DFT results

At the DFT-r2SCAN level, ordered Rb$_{0.5}$Na$_{2.5}$As (space group Immm) shows a volume per atom of 31.8 A^3/atom.

At the DFT-HSE06 level, CsCdAs (space group P4/nmm) shows a volume per atom of 32.3 A^3/atom.

According to DFT-r2SCAN, NiAg$_{2}$Cu$_{4}$ (space group R3m) has a volume per atom of 13.1 A^3/atom.

At the r2SCAN+D3(BJ)-ATM level, Pt$_{5}$Cu$_{4}$ (space group I4/mmm) shows a volume per atom of 13.7 A^3/atom.

At the r2SCAN+rVV10 level, WCr (space group Imma) shows a volume per atom of 13.6 A^3/atom.

According to PET-OMat-S (machine-learned potential), Mo8IrRuPt4Ni2 (space group Imm2) has a volume per atom of 14.8 A^3/atom.

At the DFT-r2SCAN level, Zr3TaAl2C2 (space group Cm) shows a volume per atom of 16.5 A^3/atom.

According to DFT-PBEsol, CaLa$_{2}$O$_{2}$ (space group I4/mmm) has a volume per atom of 29.9 A^3/atom.

At the r2SCAN+D3(BJ) level, Pd$_{5}$Se (space group C2/m) shows a volume per atom of 15.1 A^3/atom.

According to DFT-r2SCAN, La$_{4}$Hf$_{3}$O$_{12}$ (space group R-3) has a volume per atom of 13.6 A^3/atom.

At the DFT-r2SCAN level, Ti$_{2}$TaNbC$_{3}$ (space group R3m) shows a volume per atom of 11.9 A^3/atom.

According to LAK, ordered InP$_{0.25}$As$_{0.25}$Sb$_{0.5}$ (space group Amm2) has a volume per atom of 32.8 A^3/atom.

At the DFT-HSE06 level, SnF3 (space group Fm-3m) shows a volume per atom of 20.9 A^3/atom.

According to DFT-PBEsol, LaAu$_{4}$ (space group I4/mmm) has a volume per atom of 20.9 A^3/atom.

At the EAM (force field) level, TiTaW$_{2}$ (space group Imm2) shows a volume per atom of 16.8 A^3/atom.

According to DFT-HSE06, KNa2Au3P2 (space group R-3m) has a volume per atom of 23.7 A^3/atom.

According to DFT-r2SCAN, Ti$_{2}$GaC MAX phase (space group P6$_{3}$/mmc) has a volume per atom of 13.6 A^3/atom.

According to DFT-PBEsol, Zn$_{4}$SnPbTe$_{8}$ (space group Amm2) has a volume per atom of 30.8 A^3/atom.

According to DFT-PBEsol, L12 VNi$_{3}$ has a volume per atom of 10.9 A^3/atom. Experimentally, VNi3 (I4/mmm) has a volume of 11.31 Å³/atom (diffraction).

At the DFT-r2SCAN level, K2PtCl6-type Rb$_{2}$TiCl$_{6}$ shows a volume per atom of 27.6 A^3/atom. As measured, it has a volume of 27.13 Å³/atom (diffraction).

According to PET-OMat-S (machine-learned potential), TiWCo4Ni2 (space group Pmm2) has a volume per atom of 11.6 A^3/atom.

At the DFT-PBEsol level, GdInO$_{3}$ (space group Pnma) shows a volume per atom of 13.1 A^3/atom. Experiment gives GdInO3 (P63cm) a volume of 14.27 Å³/atom (273 K, diffraction).

According to DFT-HSE06, ZnGa$_{2}$Se$_{3}$Te (space group C2) has a volume per atom of 26.1 A^3/atom.

At the PET-MAD-S 1.6 (machine-learned potential) level, Ru2GeSi (space group P21) shows a volume per atom of 13.8 A^3/atom.